Simulation summary

When a (110)-oriented surface of Ti3Ru2 (P4/mmm) (6.5 Å slab) is calculated with HSE12, the work function is 4.48 eV.
When Bi substituting for Te (site 6 of 7) in Zr3TiSeTe7 (P3m1) (1 in 21) is calculated with MS0 (remark: doubtful: it includes the strain energy of another functional's geometry), the substitution energy is 1.50 eV.
When Te_Cl in KO2Cl (Cmcm) (1/8 substitution) is calculated with HSE06 (remark: doubtful: the result may have an error that comes from the set-up or the analysis), the largest spin moment on one atom is 0.158 μB.
We ran TM on Zn12Sb5As3O24 (P1) and found that its hole mass (harmonic mean over directions) is 2.707 m_e.
When a (100)-oriented surface of Sr2Cu2ZnO2Se2 (I4/mmm) (8.1 Å slab) is calculated with PBEsol, the calculated band gap is 0.40 eV. In the lab, bulk Sr2Cu2ZnO2Se2 (I4/mmm) shows a band gap of 2.16 eV (powder, diffuse reflectance).
When MgCd3Pt6Si2 (R3m) is calculated with PBEsol, the formation energy is -0.57 eV/atom.
When Mo substituting for Nb in Nb3S4 (P63/m) (1 in 12) is calculated with r2SCAN, the density of states within about 0.4 eV of the Fermi level is 0.362 states/eV per atom.
When Co4Ni (I4/m) is calculated with HSE06 (remark: doubtful: the cell isn't fully relaxed), the volume is 11.5 Å³/atom.